When zinc-blende SnC is calculated with DFT (PBEsol), the atomic volume is 15.9 Å^3/atom. When Cu₂FCl in P4/mmm is calculated with DFT (PBEsol), the atomic volume is 13.4 Å^3/atom. When Nb₃AsP₂ in C2 ((100) in-plane biaxial strain of +2.4%) is calculated with r²SCAN+rVV10, the atomic volume is 16.9 Å^3/atom. When TiSi in Cmmm (external pressure of 2.5 GPa) is calculated with DFT-LDA, the atomic volume is 13.6 Å^3/atom. We ran MACE-MPA-0 (machine-learned potential) on BaAl2SnO6 in P4/mmm and found that its atomic volume is 11.3 Å^3/atom. When Ga₂SeS in R3m is calculated with r²SCAN+D3(BJ), the atomic volume is 23.0 Å^3/atom. We ran DFT (PBEsol) on SrPbHfTiO6 in Pmmm (-1.5% biaxial strain in the (001) plane) and found that its atomic volume is 12.6 Å^3/atom. We ran DFT-LDA on Pt₄S₂SeTe₅ in P3m1 and found that its atomic volume is 22.1 Å^3/atom. When Ta2O5 in Cmmm is calculated with r2SCAN meta-GGA, the atomic volume is 13.8 Å^3/atom. Measurements on Ta2O5 (Pmmm) find a volume of 12.73 Å³/atom (diffraction). We ran WC on YCo₄B in P6/mmm (nonmagnetic calculation) and found that its atomic volume is 11.7 Å^3/atom. As measured, YCo4B (P6/mmm) has a volume of 12.54 Å³/atom (diffraction). We ran GFN1-xTB (tight binding) on SiGe in R3̄m and found that its atomic volume is 23.0 Å^3/atom. When SnSi₂O₆ in C222 is calculated with rigid-ion Morse (force field), the atomic volume is 16.8 Å^3/atom. We ran DFT (PBEsol) on In₃NAs₂ in I4̄m2 and found that its atomic volume is 23.3 Å^3/atom. When BaSnZr₂O₆ in P4/mmm (external pressure of 8 GPa) is calculated with DFT (PBEsol), the atomic volume is 13.8 Å^3/atom. We ran DFT-LDA on Hf₃Zr₅N₈ in P3m1 and found that its atomic volume is 11.4 Å^3/atom. When fluorite-type NiSi₂ is calculated with AM05, the atomic volume is 13.0 Å^3/atom. In experiments on it, the volume is 13.17 Å³/atom (diffraction).